1. AlB<sub>2</sub>N<sub>3</sub> in I-4m2: PW91 cell volume per atom 7.4 A^3/atom
2. Heusler LiPd<sub>2</sub>Ge, -3% uniaxial strain along [001], other dimensions held: r²SCAN calculated energy gap 0.00 eV [measured: unstrained LiPd2Ge (Fm-3m): band gap = 0 eV (a metal, no gap)]